Calculated properties

According to DFT-PBE, NaSi (space group No. 15) (+0.8% (001) biaxial strain) has a conduction-band effective mass of 0.30 m₀.
According to DFT-PBE, MgEu (space group No. 221) (-3% [001] uniaxial strain) has a magnetization M of 3.6 μ_B/atom.
At the DFT-PBE level, Ca3PI3 (space group Pm-3m) shows a V/N of 34 Å³/atom. When Ca3PI3 (I4132) is measured, the volume is 33.35 Å³/atom (diffraction).
According to vdW-DF-C09, AgO4I (space group I-42m) (-0.5% biaxial strain in the (001) plane) has a strain energy Es of 0.216 meV atom⁻¹ and an average in-plane stress (σxx + σyy)/2 (tensile > 0) of -0.457 GPa.
At the DFT (r2SCAN) level, MgCd2ZnTe4 (space group No. 6) shows a shortest Zn nearest-neighbour distance of 2.674 Å and a maximum distance from Zn to its first-shell neighbors of 2.714 Å.
At the PET-OMAD-S+D3(BJ) (machine-learned potential) level, CsCl-type KI (+2.4% (110) biaxial strain) shows a strain energy Es of 3.678 meV atom⁻¹ and an average in-plane stress (σxx + σyy)/2 (tensile > 0) of 0.647 GPa.
According to DFT-PBEsol, Ti5Pt5Ge3Si2 (space group No. 160) has an E_f of -0.9 eV atom⁻¹.
At the DFT-PBEsol level, AlB2 (space group No. 191) (-4.5% (0001) biaxial strain, out-of-plane dimension fixed) shows a mean nearest-neighbour distance of 1.877 Å, a shortest Al nearest-neighbour distance of 2.322 Å and a maximum distance from Al to its first-shell neighbors of 2.322 Å.
According to DFT-PBEsol, BaCaTi2O6 (space group Fm-3m) has a computed bandgap of 1.8 eV.
At the DFT-PBEsol level, Sn2ZrHfO6 (space group No. 160) shows an E_f of -2.5 eV atom⁻¹.
At the PBE+D3(BJ) level, Ag2BrI (space group C2/m) (+1.2% shear strain between [010] and [100]) shows a conduction-band effective mass of 0.18 m₀.
According to DFT-PBEsol, PdAg2ZnAl4 (space group No. 38) (+1.6% (010) biaxial strain) (remark: doubtful) has a strain energy Es of 4.026 meV atom⁻¹.
According to hybrid DFT (HSE06), TiAlO3 (space group No. 161) has a maximum spin magnetic moment on a single atom of 0.917 Bohr magnetons.
At the DFT (LDA) level, ScLuO3 (space group No. 156) shows a hole effective mass (harmonic mean over directions) of 0.845 m₀.
At the PBE+D3(BJ) level, LiAgBrI (space group R3m) shows a conduction-band effective mass of 0.26 m₀.
According to PBE0@PBE, ordered Sn0.125Si0.875C (space group No. 8) has a computed Eg^dir of 3.224 eV.